trigonal AgAlS₂ (silver aluminum sulfide) [P3m1]
functional: HSE
theoretical smallest direct gap: 2.99 eV
experiment: AgAlS2 (I-42d): band gap 3.19 eV (single crystal, 300 K, thermoreflectance)

cubic BiCs₃F₆ [Fm-3m]
functional: GGA-PBE
theoretical smallest direct gap: 4.73 eV

CoFeCrO4 [Imma]
functional: r²SCAN+U
theoretical smallest direct gap: 1.89 eV

tetragonal TlLiS [P4/nmm]
functional: r²SCAN
theoretical smallest direct gap: 1.65 eV

O3-NaRhO2 [R-3m]
functional: HSE
theoretical smallest direct gap: 3.37 eV
experiment: band gap 1.8 eV (298 K, UV-vis diffuse reflectance)

orthorhombic N₃S₄Cl [Fmm2]
functional: rev-vdW-DF2
theoretical smallest direct gap: 1.30 eV

chalcopyrite SnBeAs₂ [I-42d]
functional: HSE
theoretical smallest direct gap: 1.54 eV

rhombohedral NaYO₂ (sodium yttrium oxide) [R3m]
functional: HSE
theoretical smallest direct gap: 5.58 eV
crystallographic density Dx: 4.28 g/cm³
energy relative to competing phases: 34 meV/atom

K3BP2 [P42/mnm]
functional: HSE
theoretical smallest direct gap: 2.44 eV

BiPO4 [I41/amd]
functional: HSE
theoretical smallest direct gap: 6.09 eV

cubic Cs₂MoO₄ (cesium molybdate) [Fd-3m]
functional: HSE
theoretical smallest direct gap: 5.30 eV

monoclinic YOF (yttrium oxyfluoride) [P2₁/c], spin-restricted
functional: r²SCANh
theoretical smallest direct gap: 6.58 eV
crystallographic density Dx: 4.86 g/cm³
experiment: YOF (R-3m): band gap 7.2 eV (powder); YOF (rhombohedral, R-3m): density 5.23 g/cm³ (powder, X-ray density, X-ray diffraction)

cubic PtHfSi [F-43m]
functional: r²SCAN
theoretical smallest direct gap: 2.47 eV

orthorhombic PbTl₂O₂ [Cmcm]
functional: r²SCAN+rVV10
theoretical smallest direct gap: 1.21 eV

triclinic Li₃SiBO₅ [P1]
functional: HSE
theoretical smallest direct gap: 7.76 eV

CsBa2F5 [Imm2]
functional: HSE
theoretical smallest direct gap: 7.54 eV

SrGe2Br4 [P-3m1]
functional: HSE
theoretical smallest direct gap: 0.24 eV

rhombohedral MoMnCa₂O₆ [R3]
functional: r²SCAN
theoretical smallest direct gap: 0.85 eV

monoclinic Cd₂Ba₂Sb₃ [C2/m]
functional: HSEsol
theoretical smallest direct gap: 0.49 eV
theoretical Eg (with SOC): 0.39 eV
crystallographic density Dx: 6.22 g/cm³
energy relative to competing phases: -5 meV/atom

SrCrSb [P4/nmm]
functional: r²SCAN+rVV10
theoretical smallest direct gap: 0.23 eV

tetragonal thallium indium ditelluride [I4/mcm]
functional: HSEsol
theoretical smallest direct gap: 0.94 eV
crystallographic density Dx: 7.47 g/cm³
energy relative to competing phases: -75 meV/atom

Cu3PO4 [R3c]
functional: HSE
theoretical smallest direct gap: 2.65 eV

NaWSbO6 [Pc]
functional: r²SCAN
theoretical smallest direct gap: 2.24 eV

Ag3AsO4 [P-43n]
functional: HSE
theoretical smallest direct gap: 1.39 eV
experiment: optical gap 1.55 eV (from a Tauc plot for direct transitions, at an unstated temperature, by diffuse reflectance, on a powder)

monoclinic TaUBiO₆ [Pc]
functional: r²SCAN
theoretical smallest direct gap: 0.82 eV

monoclinic Mn₂RbI₅ [C2]
functional: HSE
theoretical smallest direct gap: 4.38 eV

monoclinic NH₄PBr₄ [P2₁]
functional: r²SCAN+D4
theoretical smallest direct gap: 3.15 eV

orthorhombic MnO (manganese(II) oxide) [Cmc2₁]
functional: HSE
theoretical smallest direct gap: 1.94 eV
crystallographic density Dx: 4.49 g/cm³
experiment: MnO (manganosite, periclase group, Fm-3m): density 5.365 g/cm³

monoclinic Ni₃Li₂F₁₂ [P2]
functional: r²SCAN
theoretical smallest direct gap: 0.75 eV

TlCl [Pm-3m]
functional: HSEsol
theoretical smallest direct gap: 2.58 eV
theoretical Eg (with SOC): 2.06 eV
crystallographic density Dx: 7.35 g/cm³
energy relative to competing phases: 9 meV/atom
experiment: smallest direct gap 3.42 eV, band gap 3.2 eV (cubic), density 7 g/cm³ (CsCl type (B2))

antiperovskite rubidium auride oxide
functional: HSE
theoretical smallest direct gap: 1.12 eV

monoclinic MoVKO₆ [P2₁]
functional: HSE
theoretical smallest direct gap: 3.84 eV